Simulation summary

Q: What does DFT-PBEsol give for PdCrO2 (space group R-3m)?
A: The room-temperature resistivity is 6.9 μΩ-cm.
As measured, it has a resistivity of 8.2 μΩ cm (delafossite, paramagnetic, single crystal, in the basal plane, 295 K, transport on bar-shaped crystals).

Task: estimate the PBEsol+SOC result for Pt3Te2 (space group R32).
Answer: room-temperature resistivity 23.0 μΩ-cm

Task: estimate the DFT-r2SCAN result for Zr3Zn3N (space group Fd-3m).
Answer: room-temperature resistivity 120.0 μΩ-cm

Q: What does PBEsol+SOC give for Ta2Te3 (space group C2/m)?
A: The room-temperature resistivity is 170.0 μΩ-cm.

Task: estimate the DFT-r2SCAN result for YCu2Si2 (space group I4/mmm).
Answer: room-temperature resistivity 9.9 μΩ-cm

Q: What does DFT-r2SCAN give for Mg3Ni2Ga (space group Fd-3m)?
A: The room-temperature resistivity is 12.0 μΩ-cm.

Task: estimate the DFT-r2SCAN result for SrPdGeN (space group P4/nmm).
Answer: room-temperature resistivity 35.0 μΩ-cm

Q: What does DFT-r2SCAN give for WPt (space group Pmma)?
A: The room-temperature resistivity is 16.0 μΩ-cm.